Calculated properties

* Ca₂Cr₂O₅ in #55, (001)-plane biaxial strain: -1%: HSE06 hybrid DFT (remark: not the ground state) magnetic moment per atom 0.67 μ_B/atom
* InGaCuO₄ in #160, +1.5% axial strain along [112̄0] at fixed cross-section: DFT (PBEsol) magnetic moment per atom 0.14 μ_B/atom
* VNbS4 in P-6m2: rVV10 (remark: doubtful) magnetic moment per atom 0.20 μ_B/atom
* Fe2PtPd in P4/mmm, spins ferromagnetic: r2SCAN meta-GGA magnetic moment per atom 1.82 μ_B/atom
* TiV3O8 in P2/m, at 15 GPa: DFT (PBEsol) magnetic moment per atom 0.25 μ_B/atom
* ordered NiZr₀.₅Ti₀.₅O₃ in #146: DFT-LDA magnetic moment per atom 0.40 μ_B/atom
* PdReS₂Se₂ in #156: DFT-LDA magnetic moment per atom 0.13 μ_B/atom
* Mn₂FePtZn₄ in #47, uniaxial [100] strain of +2%: r2SCAN meta-GGA magnetic moment per atom 1.25 μ_B/atom
* MnSn₂ in #140, uniaxial [100] strain of +1%: DFT (PBE) magnetic moment per atom 0.74 μ_B/atom
* VTeSe, freestanding sheet: DFT (PBEsol) magnetic moment per atom 0.28 μ_B/atom
* rhodochrosite (MnCO3) in R-3c, spins alternating (10-10) planes: PBE+U magnetic moment per atom 0.00 μ_B/atom
* NiCu in Pm-3m: DFT (PBE) magnetic moment per atom 0.09 μ_B/atom
* CrPtS₄ in #10, (100)-plane biaxial strain: +1%: vdW-DF-cx magnetic moment per atom 0.41 μ_B/atom
* Ni3Fe in R-3m, -3.6% uniaxial strain along [0001], other dimensions held: DFT (PBE) magnetic moment per atom 1.05 μ_B/atom [experiment: unstrained Ni3Fe (Pm-3m): saturation moment per atom = 1.183 μB (magnetic induction)]
* cubic perovskite SrRuO₃: DFT-LDA (remark: doubtful) magnetic moment per atom 0.24 μ_B/atom [experiment: SrRuO3 (perovskite): saturation moment per atom = 0.32 μB (approximate, ground state)]
* Cr₅P₄I₄ in #156, (0001) plane strained biaxially by +3%, remaining dimensions unchanged: DFT (PBEsol) magnetic moment per atom 1.00 μ_B/atom